Calculated properties

Calculations on alpha-AgNpO2(SeO3) with r2SCAN+U yield a mean atomic volume of 14.9 Å³/atom. In experiments on it, the volume is 14.72 Å³/atom (193 K, diffraction).
With r²SCAN, we obtain for Li2BaHfS4 (space group I-42m) a mean atomic volume of 24.1 Å³/atom.
With r²SCAN, we obtain for Cr4Rh5Ir4 (space group I4/m) a mean atomic volume of 13.7 Å³/atom.
Calculations on Rb3ZnF7 (space group P4/mbm) with r²SCAN yield a mean atomic volume of 17.2 Å³/atom.
Calculations on CmZrO4 (space group R-3m) with r²SCAN yield a mean atomic volume of 12.0 Å³/atom.
Calculations on La2RuPt3Ga4 (space group P-4m2) with r²SCAN yield a mean atomic volume of 19.3 Å³/atom.
With r2SCAN+rVV10, we obtain for Rb2EuI4 (space group Pbam) a mean atomic volume of 46.4 Å³/atom.
With r²SCAN, we obtain for K2PrZr(PO4)3 (space group P213) a mean atomic volume of 15.3 Å³/atom. In the lab, K2PrZr(PO4)3 (P213) shows a volume of 14.60 Å³/atom (diffraction).
With r2SCAN+rVV10, we obtain for HgBiSb (space group C2/m) a mean atomic volume of 30.3 Å³/atom.
Calculations on inverse Heusler Fe2CoSi with r²SCAN yield a mean atomic volume of 10.8 Å³/atom.
With r²SCAN, we obtain for PtAg6Au5 (space group C2/m) a mean atomic volume of 17.1 Å³/atom.
With r²SCAN, we obtain for CaMg2Au2In2 (space group R-3m) a mean atomic volume of 22.7 Å³/atom.
Calculations on TlAgRe2O8 (space group C2/m) with r2SCAN+rVV10 yield a mean atomic volume of 15.9 Å³/atom.
With r²SCAN, we obtain for AlSnO3 (space group P-31m) a mean atomic volume of 13.8 Å³/atom.
Calculations on Rb2LiVI6 (space group C2/m) with r2SCAN+U+rVV10 yield a mean atomic volume of 36.8 Å³/atom.
With r²SCAN, we obtain for CaCo2Ga2 (space group I4/mmm) a mean atomic volume of 16.8 Å³/atom.
With r²SCAN, we obtain for SrIr4Ga6 (space group P-6m2) a mean atomic volume of 16.8 Å³/atom.
With r²SCAN, we obtain for V4Cr3Rh (space group P4/mmm) a mean atomic volume of 12.9 Å³/atom.
Calculations on Tl6SI2Cl2 (space group C2/m) with r2SCAN+rVV10 yield a mean atomic volume of 33.4 Å³/atom.
Calculations on ScMn2Al5 (space group I4/mmm) with r²SCAN yield a mean atomic volume of 15.5 Å³/atom.
With r²SCAN, we obtain for Ba3SrB24 (space group P4/mmm) a mean atomic volume of 10.9 Å³/atom.
With r2SCAN+rVV10, we obtain for C14H16CuN4O5 (space group P-1) a mean atomic volume of 9.8 Å³/atom.
Calculations on AgGa(SeO4)2 (space group P-3) with r²SCAN yield a mean atomic volume of 12.8 Å³/atom.
With r²SCAN, we obtain for Ba2NiSi3 (space group Fmmm) a mean atomic volume of 24.7 Å³/atom.
With r2SCAN+rVV10, we obtain for Pb3TcO6 (space group Cmc21) a mean atomic volume of 17.7 Å³/atom.
Calculations on Ca2PdCu3Sb4 (space group P-4m2) with r²SCAN yield a mean atomic volume of 21.8 Å³/atom.
With r²SCAN, we obtain for CaMg(TeO3)2 (space group C2/c) a mean atomic volume of 16.5 Å³/atom.
Calculations on SrBePaN3 (space group P21/m) with r²SCAN yield a mean atomic volume of 14.8 Å³/atom.
With r2SCAN+rVV10, we obtain for C6H18Cl2CoN18O4 (space group P1) a mean atomic volume of 9.0 Å³/atom.
With r²SCAN, we obtain for TiFePt14 (space group P4/mmm) a mean atomic volume of 15.1 Å³/atom.
Calculations on HfCo4Ir (space group F-43m) with r²SCAN yield a mean atomic volume of 12.7 Å³/atom.
With r²SCAN, we obtain for BaCaAu4Sn2 (space group R-3m) a mean atomic volume of 24.6 Å³/atom.